crystal & symmetry & case & measured & theory & remark & result \\
\hline
Ag2In2SeTe3 & C2 & -1.2% biaxial strain in the (001) plane & - & B3LYP & - & calculated E_gap 1.28 eV \\
RuCu3Al8 & C2 & - & - & MACE-MPA-0 (machine-learned potential) & - & lowest optical phonon frequency at Γ (imaginary shown as negative) 90.99 cm^-1 \\
Co3Au & Pm-3m & +1.5% uniaxial strain along [111] & - & DFT (PBEsol) & - & magnetic moment per atom 1.32 μ_B/atom \\
Bi2Te3-type diindium tritelluride & R-3m & - & - & PBE+D3(BJ) & - & electronic DOS in a window of about ±0.2 eV centered on the Fermi energy 0.272 states/eV per atom \\
TiGeSi2N4O2 & P1 & +2.4% uniaxial strain along [010], other dimensions held & - & DFT (PBEsol) & - & ⟨dNN⟩ 1.726 Å; shortest O–neighbor distance in the first coordination shell 1.657 Å; distance from O to its farthest first-shell neighbor 1.803 Å \\
GeSnO4 & Cmmm & +1.5% uniaxial strain along [010] & - & DFT (LDA) & without LO-TO splitting & ω_max(Γ) 774 cm^-1 \\
CoAg & R-3m & at 12 GPa & - & MACE-MPA-0 (machine-learned potential) & - & volume 13.6 Å3/atom \\
Cu2PbO2 & C2/c & -1.5% biaxial strain in the (001) plane & unstrained Cu2PbO2 (C2/c): volume 15.08 Å³/atom (diffraction) & DFT (PBE) & - & volume 15.5 Å3/atom \\
tin(IV) selenide & - & 2D slab & - & SCAN & - & electron affinity χ 5.26 eV \\
ScIn3O6 & R3 & +2% uniaxial strain along [11-20], other dimensions held & - & DFT (PBEsol) & - & me* 0.26 m_0 \\
strontium titanium oxide & Imma & -1.6% biaxial strain in the (001) plane & unstrained SrTiO3 (perovskite): band gap 3.2 eV (indirect, approximate) & DFT (LDA) & - & calculated E_gap 1.96 eV \\
ZrTi3O8 & P2 & -0.8% uniaxial strain along [001] & - & DFT (PBEsol) & - & calculated E_gap 2.83 eV \\
RuCuAl6 & P-6m2 & - & - & RPBE & - & volume 15.8 Å3/atom \\
zinc-blende mercuric selenide & F-43m & +1.2% biaxial strain in the (111) plane & - & DFT (r2SCAN) & - & lowest optical phonon frequency at Γ (imaginary shown as negative) 110.9 cm^-1 \\
Mg2CdZnO4 & P4/mmm & - & - & HSE03 & - & calculated E_gap 1.56 eV \\
Fe9Pt2Co & P4/mmm & - & - & DFT (PBE) & - & formation enthalpy -0.06 eV/atom \\
t-hafnium dioxide & - & +2% biaxial strain in the (001) plane & unstrained HfO2 (P21/c): highest zone-centre phonon 773 cm⁻¹ (Raman scattering) & DFT (PBEsol) & without LO-TO splitting & ω_max(Γ) 651 cm^-1 \\
BaCuF4 & Cmc21 & - & - & DFT (PBEsol) & - & electronic DOS in a window of about ±0.4 eV centered on the Fermi energy 0.324 states/eV per atom \\
Co3Fe & C2/m & - & - & DFT (PBEsol) & - & ⟨dNN⟩ (Co site, 12-fold coordination) 2.462 Å \\
Hf2MoN3 & I4/mmm & - & - & MACE-MPA-0 (machine-learned potential) & - & lowest optical phonon frequency at Γ (imaginary shown as negative) 40.80 cm^-1 \\
brookite (titania) & - & -1.5% biaxial strain in the (100) plane & - & rigid-ion Morse (force field) & - & lowest optical phonon frequency at Γ (imaginary shown as negative) 152.6 cm^-1 \\
Ti2Ga2SnGe & P4mm & -2.4% biaxial strain in the (001) plane & - & MACE-MPA-0 (machine-learned potential) & - & energy difference ΔE with respect to the unstrained lattice 10.16 meV atom⁻¹; half-trace of the in-plane stress tensor (compression negative) -3.922 GPa \\
α-cristobalite germanium oxide & P41212 & +0.5% uniaxial strain along [110] & unstrained GeO2 (rutile, P42/mnm): band gap 4.68 eV & PBE0@PBE & - & calculated E_gap 6.07 eV \\
fcc nickel & - & - & a = 3.517 Å (fcc), density 8880 kg/m³ (fcc) & DFT (PBE) & - & unit-cell edge length a 3.520 Å; mass per unit volume 8.942 g/cm^3; ⟨dNN⟩ 2.489 Å \\
Ge8SSe4Te3 & Pm & +4.5% uniaxial strain along [010] & - & DFT (r2SCAN) & - & me* 0.34 m_0 \\
Ag3Cd & P63/mmc & - & - & DFT (PBE) & - & electronic DOS in a window of about ±0.2 eV centered on the Fermi energy 0.225 states/eV per atom \\
beta-Si3N4 & P63/m & +1.2% biaxial strain in the (0001) plane & - & DFT (LDA) & - & energy difference ΔE with respect to the unstrained lattice 4.906 meV atom⁻¹; half-trace of the in-plane stress tensor (compression negative) 6.674 GPa \\
w-BN & P63mc & +3% uniaxial strain along [0001] & unstrained BN (hexagonal, AA' stacking, P63/mmc): highest zone-centre phonon 1367 cm⁻¹ (infrared spectroscopy) & PBE+D3(BJ) & without LO-TO splitting & ω_max(Γ) 1099 cm^-1 \\
CdP2SnS6 & R-3 & R-3 order with 100% unlike pairs & - & PET-OMat-S (machine-learned potential) & doubtful: it includes the strain energy of another functional's geometry & formation enthalpy -0.36 eV/atom \\
GaIn2BP4 & Pm & - & - & DFT (PBE) & - & volume 21.0 Å3/atom \\
Na2CoFeF6 & C2/m & - & - & DFT (PBE) & - & ⟨dNN⟩ (Co site, 6-fold coordination) 2.096 Å \\
Pd3Bi2AlBr2 & I-4m2 & - & - & rSCAN & - & electronic DOS in a window of about ±0.2 eV centered on the Fermi energy 0.295 states/eV per atom \\